Calculated properties

## ZnCO3 [Pnma], at 300 K
DFT (r2SCAN) results
median mean free path of heat carriers: 13 nm
median group velocity vg of the heat carriers: 3.0 km/s
median phonon scattering time for heat-carrying modes: 4.1 ps

## monoclinic cadmium tetraphosphide (CdP₄) [P2₁/c], electrons
r2SCAN+SOC results
remark: The undoped crystal's own electrons and holes change the coefficient by 10 μV/K or more up to 10¹⁸ per cm³ at 600 K and up to 10¹⁹ at 900 K, and the second set's often at heavier doping and lower temperature too. Those values hang on the gap, and on giving electrons and holes the same relaxation time. r2SCAN usually makes a gap too narrow. HSE06 gives these bands a gap of 1.03 eV
maximum S²σ/τ at 300 K: 8.0 ×10¹⁰ W/(m K² s)
maximum S²σ/τ at 600 K: 21 ×10¹⁰ W/(m K² s)
maximum S²σ/τ at 900 K: 38 ×10¹⁰ W/(m K² s)

## tolovkite (IrSbS) [P2₁3], holes
HSE06+SOC results
maximum S²σ/τ at 300 K: 16 ×10¹⁰ W/(m K² s)
maximum S²σ/τ at 600 K: 39 ×10¹⁰ W/(m K² s)
maximum S²σ/τ at 900 K: 55 ×10¹⁰ W/(m K² s)

## trigonal potassium hexacyanoplatinate(IV) (K₂Pt(CN)₆) [P3̄1m]
DFT (r2SCAN) results
average phonon frequency of the K atoms: 114 cm^-1
average phonon frequency of the Pt atoms: 158 cm^-1
average phonon frequency of the C atoms: 738 cm^-1
average phonon frequency of the N atoms: 509 cm^-1

## cubic SnF₃ [Fm3̄m]
DFT (r2SCAN) results
remark: has imaginary modes
static k value: 8.9

## triclinic Sr₆Ta₂O₁₁ [P1]
DFT (r2SCAN) results
remark: signs depend on the cell's orientation
piezo coefficient d21: 0.7 pC/N
piezo coefficient d22: -1.5 pC/N
piezo coefficient d23: 0.6 pC/N
piezo coefficient d24: 0.0 pC/N
piezo coefficient d25: -1.8 pC/N
piezo coefficient d26: -0.5 pC/N

## Ba2CoSbO6 [I4/mmm], at 300 K
r2SCAN+U results
a-axis lattice thermal conductivity of a single 100 nm grain: 3.1 W/(m·K)
b-axis κph within one 100 nm crystallite: 3.1 W/(m·K)
lattice thermal conductivity along the c axis within a single 100 nm grain: 5.1 W/(m·K)

## delafossite copper indium oxide [R3̄m]
r2SCAN+SOC results
remark: The undoped crystal's own electrons and holes change the coefficient by 10 μV/K or more up to 10¹⁹ per cm³ at 600 K and up to 10²⁰ at 900 K, and the second set's often at heavier doping and lower temperature too. Those values, of which some even have their sign reversed, hang on the gap, and on giving electrons and holes the same relaxation time. r2SCAN usually makes a gap too narrow. HSE06 gives these bands a gap of 1.68 eV
thermopower S (undoped, a direction, 600 K): -256 μV K⁻¹
thermopower S (undoped, a direction, 900 K): -160 μV K⁻¹
Seebeck tensor component Scc at 600 K without doping: -520 μV K⁻¹
Seebeck tensor component Scc at 900 K without doping: -365 μV K⁻¹

## orthorhombic Ca₂Cu₅Al₅ [Pmmm]
DFT (r2SCAN) results
plasma frequency: 5.2 eV
Fermi velocity vF (rms): 0.67 ×10⁶ m/s
logarithmic moment ωln of the Eliashberg function: 20 meV
λ-weighted rms phonon frequency √⟨ω²⟩: 24 meV
electron-phonon coupling constant λ times mean square phonon energy: 190 meV²
median phonon energy weighted by α²F(ω)/ω: 21 meV

## rhombohedral Ba₃YScS₆ [R3̄c], holes
r2SCAN+SOC results
maximum S²σ/τ at 300 K: 12 ×10¹⁰ W/(m K² s)
maximum S²σ/τ at 600 K: 22 ×10¹⁰ W/(m K² s)
maximum S²σ/τ at 900 K: 28 ×10¹⁰ W/(m K² s)

## pyrochlore silver antimonate
DFT (r2SCAN) results
computed smallest direct gap including spin–orbit coupling (SOC): 0.82 eV
experiment: band gap 2.3 eV (powder, spectroscopic ellipsometry)

## hexagonal YScSi₄CN₆ [P6₃mc]
DFT (r2SCAN) results
NLO coefficient d_powder: 4.38 pm/V
maximum SHG coefficient d for parallel pump and harmonic polarizations: 10.4 pm/V
Miller coefficient: 0.044 pm/V

## SrLaAsTe [R3m], at 300 K
r2SCAN+rVV10 results
upper cut-off frequency enclosing 50% of the integrated spectral thermal conductivity κ(ω): 61 cm^-1
upper cut-off frequency enclosing 90% of the integrated spectral thermal conductivity κ(ω): 102 cm^-1

## rhombohedral AlSiSe [R3̄m], holes
HSE06+SOC results
maximum S²σ/τ at 300 K: 6.8 ×10¹⁰ W/(m K² s)
maximum S²σ/τ at 600 K: 21 ×10¹⁰ W/(m K² s)
maximum S²σ/τ at 900 K: 37 ×10¹⁰ W/(m K² s)

## triclinic Y₂SiO₄(CO₃) [P1̄]
DFT (r2SCAN) results
constant-volume specific heat capacity at 298 K: 0.544 kJ/(kg K)

## tetragonal BaMn₂AsP [I4mm]
DFT (r2SCAN) results
rms thermal displacement of P atoms parallel to c at 298 K: 0.092 angstrom
root-mean-square displacement of phosphorus perpendicular to the c axis at 298 K: 0.090 angstrom

## monoclinic CsSbS₆ [P2₁/c]
r2SCAN and r2SCAN+rVV10 results
static k value: 8.5

## monoclinic KMnP₄O₁₂ [C2/m]
r2SCAN+U and HSE06 results
centre of the most intense infrared absorption band: 909 cm^-1
IR intensity of the most intense mode: 2858 km/mol
total intensity of the IR-active modes: 14235 km/mol
wavenumber of the highest-lying longitudinal polar phonon: 1330 cm^-1

## tetragonal NiAsO₄ [I4₁md]
r2SCAN+U results
total magnetic moment per atom: 0.17 μB/atom

## orthorhombic BaErAgSe₃ [Cmcm]
r2SCAN+rVV10 results
rms atomic displacement of silver per Cartesian direction at 298 K: 0.121 angstrom
rms atomic displacement of barium per Cartesian direction at 298 K: 0.111 angstrom
rms atomic displacement of erbium per Cartesian direction at 298 K: 0.092 angstrom
rms atomic displacement of selenium per Cartesian direction at 298 K: 0.097 angstrom

## tetragonal MgCdSn₂As₄ [I4̄]
r2SCAN+rVV10 results
mean Mg on-site force constant: 95 N/m
mean Cd on-site force constant: 88 N/m
mean Sn on-site force constant: 166 N/m
mean As on-site force constant: 143 N/m

## MgGa2TeSe3 [P1], at 600 K
r2SCAN+rVV10 results
50% thermal conductivity accumulation frequency at 100 nm grain size: 42 cm^-1
90% thermal conductivity accumulation frequency at 100 nm grain size: 90 cm^-1

## rhombohedral CuSbS₃ [R3̄], holes
HSE06+SOC results
thermopower S with 1e+18 carriers/cm³ at 300 K: 641 μV K⁻¹
thermopower S with 1e+19 carriers/cm³ at 300 K: 443 μV K⁻¹
thermopower S with 1e+20 carriers/cm³ at 300 K: 250 μV K⁻¹
thermopower S with 1e+21 carriers/cm³ at 300 K: 76 μV K⁻¹

## orthorhombic Ag₆SnTe₄ [Fmm2]
r2SCAN+rVV10 results
remark: may be too low, without LO-TO splitting
high-frequency edge of the phonon DOS: 160 cm^-1

## orthorhombic Ba₆Mg₇H₂₆ [Immm]
hybrid DFT (HSE06) results
high-frequency dielectric constant ε∞: 4.09
index of refraction (n): 2.02
optical anisotropy Δn: 0.024
reflectivity below the band gap: 0.114
electronic polarizability: 62.1 Å³ per formula unit

## α-AgSbS2 [C2/c], electrons
HSE06+SOC results
thermopower S with 1e+18 carriers/cm³ at 900 K: -649 μV K⁻¹
thermopower S with 1e+19 carriers/cm³ at 900 K: -451 μV K⁻¹
thermopower S with 1e+20 carriers/cm³ at 900 K: -255 μV K⁻¹
thermopower S with 1e+21 carriers/cm³ at 900 K: -82 μV K⁻¹

## spinel zinc aluminum selenide
DFT (r2SCAN) results
constant-volume specific heat capacity at 298 K: 0.371 kJ/(kg K)

## BaAl4 [I4/mmm]
DFT (r2SCAN) results
resistivity temperature coefficient α at 300 K: 0.37 % per K
77 K resistivity: 3.8 uOhm cm
resistivity of a 8 nm nanowire along the most favorable of the three axes at 300 K: 44 uOhm cm
300 K current-weighted mean free path of conduction electrons: 11 nm
transport relaxation time τtr (Drude model, 300 K): 13 fs
Wiedemann–Franz estimate of κe at T = 300 K: 30 W/(m·K)

## monoclinic LiB₂N₂H₁₁ [P2₁/c], holes
r2SCAN+SOC results
thermopower S with 1e+18 carriers/cm³ at 300 K: 741 μV K⁻¹
thermopower S with 1e+19 carriers/cm³ at 300 K: 543 μV K⁻¹
thermopower S with 1e+20 carriers/cm³ at 300 K: 346 μV K⁻¹
thermopower S with 1e+21 carriers/cm³ at 300 K: 164 μV K⁻¹

## rhombohedral RbLaO₂ [R3̄m]
hybrid DFT (HSE06) results
high-frequency dielectric constant ε∞: 3.37
index of refraction (n): 1.84
optical anisotropy Δn: 0.132
reflectivity below the band gap: 0.087
electronic polarizability: 8.34 Å³ per formula unit

## monoclinic Ba₂ScAlO₅ [Cm]
DFT (r2SCAN) results
mean ε∞: 3.72

## BaMg2P2 [P-3m1], holes
r2SCAN+SOC results
thermopower S with 1e+18 carriers/cm³ at 900 K: 741 μV K⁻¹
thermopower S with 1e+19 carriers/cm³ at 900 K: 545 μV K⁻¹
thermopower S with 1e+20 carriers/cm³ at 900 K: 349 μV K⁻¹
thermopower S with 1e+21 carriers/cm³ at 900 K: 172 μV K⁻¹